Computed values

According to GGA-PBEsol, YAlNb2O8 (C2) has a ΔHf of -3.0 eV per atom.
According to vdW-DF-cx, Pb2CdSTe2 (P-3m1) (remark: doubtful: it includes the strain energy of another functional's geometry) has a ΔHf of -0.5 eV per atom.
According to MS-PBEl, Cd2I3Br (Pm) (remark: doubtful: it includes the strain energy of another functional's geometry) has a ΔHf of -0.6 eV per atom.
At the LDA level, Cu4CoSi2S7 (C2) (remark: not the ground state; doubtful: it includes the strain energy of another functional's geometry) shows a ΔHf of -0.5 eV per atom.
According to rev-vdW-DF2, Hf2Sn2S5Se3 (Pm) has a ΔHf of -1.0 eV per atom.
At the r²SCAN+rVV10 level, Mn2TiSe4 (Cm) (remark: doubtful: it includes the strain energy of another functional's geometry) shows a ΔHf of -1.0 eV per atom.
At the PET-OMat-S (machine-learned potential) level, Y4Ni6TlInGe8 (I-42m) shows a ΔHf of -0.5 eV per atom.
At the r²SCAN level, Ta3TiRu4 (Im-3m) shows a ΔHf of -0.5 eV per atom.
At the SCAN level, Hg3STe2 (C2) (remark: doubtful: it includes the strain energy of another functional's geometry) shows a ΔHf of -0.1 eV per atom.
According to r²SCAN+D3(BJ)-ATM, a nanosheet of AsNbO4 (P-1) (1L) has a ΔHf of -2.2 eV per atom.
At the vdW-DF3-opt1 level, CaPdGa2Ge (I4mm) shows a ΔHf of -0.6 eV per atom.
At the LDA level, a nanosheet of Sb4S3Te3 (P2/m) (1L) (remark: doubtful: it includes the strain energy of another functional's geometry) shows a ΔHf of -0.2 eV per atom.
According to OFR2, TaPt5 (Cmmm) (remark: doubtful: it includes the strain energy of another functional's geometry) has a ΔHf of -0.5 eV per atom.
According to r²SCAN, PtPdSi2 (P2_1/m) has a ΔHf of -0.6 eV per atom.
According to LDA, BaSr3Sn2O8 (Cm) (remark: doubtful: it includes the strain energy of another functional's geometry) has a ΔHf of -2.9 eV per atom.
At the HSE level, TaV2Mn3 (P4/mmm) (remark: doubtful: it includes the strain energy of another functional's geometry) shows a ΔHf of 0.4 eV per atom.
According to PET-MAD-S 1.6 (machine-learned potential), Pd6CuGa5 (P2/m) (remark: doubtful: it relaxed to a cell whose proportions differ from the given one's by over 8%) has a ΔHf of -0.6 eV per atom.
At the MACE-MPA-0 (machine-learned potential) level, Cd3Hg3SeTe5 (Cm) shows a ΔHf of -0.3 eV per atom.
According to GGA-PBEsol, Mo2Si3C5 (Imm2) has a ΔHf of 0.3 eV per atom.
At the GGA-PBEsol level, Sr2N2F (C2/c) shows a ΔHf of -1.6 eV per atom.
According to r²SCAN, KTlHgSnTe4 (I222) has a ΔHf of -0.5 eV per atom.
At the BEEF-vdW level, Y3NiTe (P2_1/m) (remark: doubtful: it includes the strain energy of another functional's geometry) shows a ΔHf of -0.7 eV per atom.
At the rVV10 level, Hf3TaS2Te3Se3 (Pm) shows a ΔHf of -1.0 eV per atom.
According to r²SCAN+SOC, Rb2PtTe2 (Immm) has a ΔHf of -0.9 eV per atom.
At the RPA@r²SCAN level, CuNi3O4 (Fmmm) shows a ΔHf of -0.9 eV per atom.
At the r²SCAN level, Zr2Zn3 (Fdd2) shows a ΔHf of -0.3 eV per atom.
According to GGA-PBEsol, MgZnS2 (Pmc2_1) has a ΔHf of -1.1 eV per atom.
According to r²SCAN, SrCuGe (P2_13) (remark: doubtful: it includes the strain energy of another functional's geometry) has a ΔHf of -0.4 eV per atom.
At the SCAN+rVV10 level, Ta2IrCo2 (P4/mbm) (remark: doubtful: it includes the strain energy of another functional's geometry) shows a ΔHf of -0.4 eV per atom.
At the MS1 level, TlCu3S2 (C2/m) (remark: doubtful: it includes the strain energy of another functional's geometry) shows a ΔHf of -0.2 eV per atom. As measured, it has a formation enthalpy of -159 kJ/mol (298 K, EMF).
According to HSE, InGaSSe (P2/m) (remark: doubtful: it includes the strain energy of another functional's geometry) has a ΔHf of -0.6 eV per atom.
According to HSE, Hf4Ta3NbN4 (I4mm) has a ΔHf of -1.2 eV per atom.